DFT results

Crystal	Space group	System	experimental value	Theory	Remark	Result
tetragonal sodium niobate	No. 127	+1% biaxial strain parallel to (110)	-	PBE	-	elastic strain energy 2.817 meV atom⁻¹; average of the two in-plane principal stresses (tension taken as positive) 3.986 GPa
nickeline (NiAs)	P63/mmc	-2.4% biaxial strain in the (0001) plane	-	LDA	without LO-TO splitting	top zone-centre optical mode 287 1/cm
ordered Hf0.5Zr0.5O2	No. 11	-0.5% axial strain in the [100] direction	-	LDA	-	theoretical smallest valence-to-conduction band gap at the same k-point 4.191 eV
Pb2TiSnO6	P4/mmm	at 4 GPa	-	PET-MAD-S 1.6+D3(BJ) (machine-learned potential)	-	cell volume per atom 12.5 Å3/atom
NiTe	P63/mmc	on the lattice of CrTe	-	HSE06	-	magnetic moment 0.84 Bohr magnetons per atom
LiZnPSe4	No. 82	at the lattice parameters of LiZnPS4	-	PBEsol	-	wavenumber of the lowest-lying optical phonon at the Brillouin zone centre (negative if imaginary) 56.35 1/cm
ordered Mg0.5Zn0.5O	No. 156	ordered, space group P3m1, 25% unlike pairs	Mg0.5Zn0.5O (alloy, P63mc): band gap 4.5 eV (film)	HSE06@PBE	-	theoretical band gap 3.07 eV
InAl5N5Sb	No. 156	-	-	r2SCAN	-	average DOS within approximately ±0.4 eV of the Fermi level 0.111 states/eV per atom